Calculated properties

[AM05] ZrGa2 [Cmmm], (010) surface, 12.8 Å film: work function = 3.61 eV
[PET-OMat-S (machine-learned potential)] ZrRuP [P31m], Sb substituting for P (next to 3 Ru and 6 Zr), 1 in 9: substitution energy = 2.29 eV
[HSE06] GaRh4La2As3 [C222], Ni_Rh defect (site 2 of 3), 1 in every 12 substituted: density of states within about 0.4 eV of the Fermi level = 0.455 states/eV per atom
[HSE12s] CaTi2O4-type magnesium chromite (remark: not the ground state): calculated widest gap near the Fermi level = 4.156 eV, calculated gap between filled and empty levels = 4.156 eV, largest spin moment on one atom = 2.890 μB [experimental value: MgCr2O4 (Fd-3m): band gap 2.98 eV (nanostructure); MgCr2O4 (I41/amd): ordered moment 1.63 μB (for Cr, neutron powder diffraction)]
[r2SCAN] Bi4AlScBa3 [Cm]: hole mass (harmonic mean over directions) = 0.453 m_e, energy of mixing from Ba3Sc2Bi4 and Ba3Al2Bi4 in the C2/m structure = -21.86 meV/atom
[r²SCAN+D3(BJ)] Ga3Cu11 [Pm], Cd_Ga defect (site 1 of 2), 1 in every 6 substituted: density of states within about 0.4 eV of the Fermi level = 0.279 states/eV per atom
[r2SCAN] NbGaF6, (001) film, about 13 Å thick (on the ordered crystal's own axes), with Br for the outermost F: calculated smallest direct gap = 3.057 eV
[EAM (force field)] Cu3Ag(110) slab [P4/mmm], 11.4 Å thin film: surface energy = 1.18 J/m²
[PBEsol] SrPd2As2P2 [Immm]: density of states within about 0.4 eV of the Fermi level = 0.287 states/eV per atom, shear modulus (Hill average) = 22.23 GPa, Young's modulus (Hill average) = 61.64 GPa, highest zone-centre vibration of the computed cell = 418.9 cm⁻¹, Poisson's ratio (Hill average) = 0.386, longitudinal speed of sound in a polycrystal = 4.532 km/s
[HSE06] β-plumbic oxide(110) slab, 14.1 Å thin film: calculated smallest direct gap = 0.716 eV
[HSE06] IrSr4O6 [R-3c], Pb_Ir defect, 1 in every 4 substituted (remark: doubtful): calculated widest gap near the Fermi level = 1.091 eV
[PBEsol] TiHf2SiO8 [I-4m2]: calculated widest gap near the Fermi level = 3.803 eV, calculated gap between filled and empty levels = 3.803 eV
[EAM (force field)] Co3Fe4 [I4/mmm]: shear modulus (Hill average) = 70.27 GPa, Young's modulus (Hill average) = 187.1 GPa, elastic constant C11 = 221.9 GPa, elastic constant C12 = 166.2 GPa, elastic constant C13 = 166.3 GPa, elastic constant C33 = 223.4 GPa
[r²SCANh] CaIn2PbBr6 [R3], neutral Br vacancy (site 1 of 2), 30-atom cell: calculated widest gap near the Fermi level = 1.789 eV, calculated gap between filled and empty levels = 1.407 eV, net spin moment of the cell = 1 μB, largest spin moment on one atom = 0.228 μB
[HSE06] La2LiSbO6 [P2_1/c]: lattice constant a = 5.607 Å, lattice constant b = 5.773 Å, lattice constant c = 9.714 Å, density = 6.472 g/cm³, mean distance to the nearest neighbour = 2.081 Å, β of the conventional cell = 124.9 ° [experimental value: a = 5.62, b = 5.724 Å (powder XRD, on the paper's own axes)]
[HSE06] indium sesquitelluride (In2Te3) [R-3c], (0001) slab, 10.0 Å thin film: ionization potential = 5.89 eV